Simulation summary

1. tetragonal Ca2AlBiO6 (I4/m): DFT-r2SCAN V/N 11.8 Å³/atom
2. TaNb3P8 (P1), +1.2% biaxial strain in the (001) plane: DFT-r2SCAN V/N 16.3 Å³/atom
3. Mg4Ge3Se5Te2 (R3m): SevenNet-l3i5 (machine-learned potential) V/N 23.4 Å³/atom
4. triclinic Ag4CdHgSn2S4Se4 (P1), at 3 GPa: PET-MAD-S 1.6+D3(BJ) (machine-learned potential) V/N 23.9 Å³/atom
5. delta-AuSn (P63/mmc), -1.5% uniaxial strain along [0001]: LAK V/N 24.7 Å³/atom; vs experiment: unstrained AuSn (P63/mmc): volume = 22.35 Å³/atom (diffraction)
6. monoclinic Ir2Ga5 (C2/c): PET-OMat-S (machine-learned potential) V/N 16.8 Å³/atom
7. Fe5Co5PtNi (Imm2), -1% biaxial strain in the (001) plane: EAM (force field) V/N 11.3 Å³/atom
8. Mg4AgAl3 (P4/mmm): DFT-HSE06 V/N 19.0 Å³/atom
9. orthorhombic SnGeSe2 (Pmn21): r²SCAN+rVV10 V/N 25.3 Å³/atom
10. orthorhombic Ga2GeO5 (Pnnm), at 10 GPa: DFT-r2SCAN V/N 11.6 Å³/atom
11. triclinic C12H16Cl2AuN4O2 (P-1), at 4 GPa: rVV10 V/N 8.6 Å³/atom
12. Ni3AuIn2 (P6/mmm), -1.6% biaxial strain in the (0001) plane: DFT (LDA) V/N 15.5 Å³/atom